First-principles data

Formula & Space group & System & Method & Remark & Result & experiment \\
\hline
As1 Ga2 In1 P2 & I4̄m2 & - & PET-OMAD-S (machine-learned potential) & - & stiffness matrix element C44 45.12 GPa & - \\
Au2In3Ag & R3m & - & PET-OMAD-S (machine-learned potential) & - & stiffness matrix element C44 5.11 GPa & - \\
ordered Sn₀.₆Ge₀.₂Si₀.₂ & R3m & - & GFN1-xTB (tight binding) & - & stiffness matrix element C44 18.47 GPa & - \\
Hg1 Mn1 Te2 & P3̄m1 & - & PET-OMat-S (machine-learned potential) & - & stiffness matrix element C44 1.35 GPa; Poisson's ratio (Hill) 0.297 & - \\
Al2 Cu1 Ni1 Ru1 & I4mm & - & MACE-MPA-0 (machine-learned potential) & - & stiffness matrix element C44 99.09 GPa; Poisson's ratio (Hill) 0.330 & - \\
Ge1 Se1 Sn2 Te2 & P3̄m1 & - & PBE & doubtful & stiffness matrix element C44 46.91 GPa; Poisson's ratio (Hill) 0.211; v_L (polycrystal) 3.828 km/s; speed of sound (shear waves, polycrystal) 2.316 km/s; θ_D from the mean sound velocity 246.3 K & - \\
CSi5 & P3m1 & - & GFN1-xTB (tight binding) & - & stiffness matrix element C44 45.15 GPa; Poisson's ratio (Hill) 0.293; Vickers hardness predicted by an empirical model 6.632 GPa; v_L (polycrystal) 8.074 km/s; speed of sound (shear waves, polycrystal) 4.365 km/s; θ_D from the mean sound velocity 550.4 K & - \\
Cu1 F3 Li2 & I4/mmm & - & PET-MAD-S 1.6 (machine-learned potential) & doubtful: it relaxed to a cell whose proportions differ from the given one's by over 8% & stiffness matrix element C44 21.06 GPa & - \\
As6 Ga5 In1 & P3m1 & - & GFN1-xTB (tight binding) & - & stiffness matrix element C44 20.22 GPa; Poisson's ratio (Hill) 0.305; Vickers hardness predicted by an empirical model 3.989 GPa; v_L (polycrystal) 4.253 km/s; speed of sound (shear waves, polycrystal) 2.251 km/s; θ_D from the mean sound velocity 258.9 K & - \\
Al4 Cu3 Ti7 & P4mm & - & MACE-MPA-0 (machine-learned potential) & - & stiffness matrix element C44 93.24 GPa & - \\
As1 Cu1 In2 S2 & I4̄m2 & - & PBEsol & doubtful & stiffness matrix element C44 32.19 GPa; Poisson's ratio (Hill) 0.335; v_L (polycrystal) 4.404 km/s; speed of sound (shear waves, polycrystal) 2.195 km/s; θ_D from the mean sound velocity 257.3 K & - \\
Cr & Im-3m & - & revPBE & doubtful & stiffness matrix element C44 100.9 GPa; Poisson's ratio (Hill) 0.284; v_L (polycrystal) 7.509 km/s; speed of sound (shear waves, polycrystal) 4.121 km/s; θ_D from the mean sound velocity 602.2 K & C44 100.8 GPa (single crystal, 300 K), Poisson's ratio 0.21 (isotropic), longitudinal speed of sound 6.65 km/s (polycrystal, 293 K), transverse speed of sound 3999 m/s (bcc, polycrystal), Debye temperature 606 K (compiled low-temperature limit) \\
ordered Cd₀.₂₅Zn₀.₇₅S₀.₈₇₅Se₀.₁₂₅ & P3m1 & - & PET-OMAD-S (machine-learned potential) & - & stiffness matrix element C44 22.18 GPa; Poisson's ratio (Hill) 0.327; v_L (polycrystal) 4.789 km/s; speed of sound (shear waves, polycrystal) 2.427 km/s; θ_D from the mean sound velocity 293.9 K & - \\
Bi1 O1 S2 Y1 & P4/nmm & - & r2SCAN+D3(BJ) & - & stiffness matrix element C44 13.30 GPa; Poisson's ratio (Hill) 0.306; v_L (polycrystal) 4.412 km/s; speed of sound (shear waves, polycrystal) 2.334 km/s; θ_D from the mean sound velocity 280.7 K & - \\
ordered CrW₀.₅Mo₀.₅N₂ & P3m1 & P3m1 ordering, 14% unlike pairs & MACE-MPA-0 (machine-learned potential) & - & stiffness matrix element C44 163.4 GPa; frequency of the highest optical mode at Γ in the computed cell 576.8 cm^-1; total energy with respect to the P3m1 configuration with 9% unlike-atom pairs 8.098 meV/atom & - \\
wurtzite InN & P63mc & - & CHGNet 0.3.0 (machine-learned potential) & - & stiffness matrix element C44 22.55 GPa; Poisson's ratio (Hill) 0.357; Vickers hardness predicted by an empirical model 4.482 GPa; v_L (polycrystal) 4.481 km/s; speed of sound (shear waves, polycrystal) 2.113 km/s; θ_D from the mean sound velocity 280.4 K & Vickers hardness 11.2 GPa, Debye temperature 660 K (calorimetric, fit over narrow temperature range, heat capacity Debye fit); InN (P63mc): C44 55 GPa (film, grazing-incidence inelastic x-ray scattering) \\
Pt3Ni3GeSi2 & P-6 & - & PET-OMat-S (machine-learned potential) & - & stiffness matrix element C44 78.31 GPa & - \\
Ge1 W2 & I4/mmm & - & PET-OMAD-S (machine-learned potential) & - & stiffness matrix element C44 85.08 GPa; Poisson's ratio (Hill) 0.352; v_L (polycrystal) 4.752 km/s; speed of sound (shear waves, polycrystal) 2.272 km/s; θ_D from the mean sound velocity 307.4 K & - \\
Fe & Fm3̄m & - & PBE & doubtful & stiffness matrix element C44 242.3 GPa; Poisson's ratio (Hill) 0.249; v_L (polycrystal) 7.549 km/s; speed of sound (shear waves, polycrystal) 4.363 km/s; θ_D from the mean sound velocity 664.4 K & Fe (Im-3m): longitudinal speed of sound 5.9 km/s (isotropic material), transverse speed of sound 3224 m/s (293 K, soft iron); Fe (bcc, Im-3m): Poisson's ratio 0.291; Fe (α, bcc, Im-3m): Debye temperature 467 K \\
TlAlPAs & P3m1 & - & PBE+D3 & - & stiffness matrix element C44 23.26 GPa; Poisson's ratio (Hill) 0.288; v_L (polycrystal) 4.188 km/s; speed of sound (shear waves, polycrystal) 2.285 km/s; θ_D from the mean sound velocity 258.1 K & - \\
Co2 Fe1 Pd1 & P4/mmm & - & EAM (force field) & - & stiffness matrix element C44 87.25 GPa; Poisson's ratio (Hill) 0.353; v_L (polycrystal) 5.030 km/s; speed of sound (shear waves, polycrystal) 2.399 km/s; θ_D from the mean sound velocity 347.3 K & - \\
Ge1 Hf1 N1 Zr1 & R3m & - & PET-MAD-S 1.6 (machine-learned potential) & - & stiffness matrix element C44 94.32 GPa; Poisson's ratio (Hill) 0.280; v_L (polycrystal) 5.441 km/s; speed of sound (shear waves, polycrystal) 3.008 km/s; θ_D from the mean sound velocity 399.6 K & - \\
Te5 Tl2 & I4/m & - & PBEsol & doubtful & stiffness matrix element C44 5.18 GPa; Poisson's ratio (Hill) 0.269; v_L (polycrystal) 2.091 km/s; speed of sound (shear waves, polycrystal) 1.175 km/s; θ_D from the mean sound velocity 120.7 K & - \\
Zn2SnGeO6 & R3 & - & rigid-ion Morse (force field) & - & stiffness matrix element C44 47.17 GPa; Poisson's ratio (Hill) 0.310; v_L (polycrystal) 6.264 km/s; speed of sound (shear waves, polycrystal) 3.287 km/s; θ_D from the mean sound velocity 500.6 K & - \\
Fe1 Pd3 Zr2 & R3̄m & - & EAM (force field) & - & stiffness matrix element C44 50.80 GPa; Poisson's ratio (Hill) 0.365; v_L (polycrystal) 5.518 km/s; speed of sound (shear waves, polycrystal) 2.544 km/s; θ_D from the mean sound velocity 334.0 K & - \\
C2 Cs2 Pd1 & P3̄m1 & - & PET-OMat-S+D3(BJ) (machine-learned potential) & - & stiffness matrix element C44 4.60 GPa; Poisson's ratio (Hill) 0.318 & - \\
B1 HfN & - & - & optB88-vdW & - & stiffness matrix element C44 118.3 GPa; Poisson's ratio (Hill) 0.258; v_L (polycrystal) 5.970 km/s; speed of sound (shear waves, polycrystal) 3.411 km/s; θ_D from the mean sound velocity 497.8 K & C44 150 GPa (rock salt), Poisson's ratio 0.25 (cubic), Debye temperature 421 K (B1, calorimetric, computed per mole of metal atoms only, low-temperature specific heat) \\
Ga1 Na1 Te2 & I4/mcm & - & LDA & doubtful & stiffness matrix element C44 11.81 GPa; Poisson's ratio (Hill) 0.352 & - \\
Eu1 S1 Se1 Tl1 & R3m & - & MACE-MPA-0 (machine-learned potential) & - & stiffness matrix element C44 16.73 GPa; Poisson's ratio (Hill) 0.306; v_L (polycrystal) 2.699 km/s; speed of sound (shear waves, polycrystal) 1.427 km/s; θ_D from the mean sound velocity 154.1 K & - \\
C2 I1 La3 & P3̄m1 & - & PET-OMAD-S (machine-learned potential) & - & stiffness matrix element C44 15.48 GPa; Poisson's ratio (Hill) 0.381; v_L (polycrystal) 3.883 km/s; speed of sound (shear waves, polycrystal) 1.701 km/s; θ_D from the mean sound velocity 197.3 K & - \\
C2 Si1 Ti1 & R3m & - & PET-OMat-S (machine-learned potential) & - & stiffness matrix element C44 31.46 GPa; Poisson's ratio (Hill) 0.326; v_L (polycrystal) 8.693 km/s; speed of sound (shear waves, polycrystal) 4.417 km/s; θ_D from the mean sound velocity 644.9 K & - \\
C1 Ge6 Si5 & P3m1 & - & SevenNet-0 (machine-learned potential) & - & stiffness matrix element C44 34.16 GPa & - \\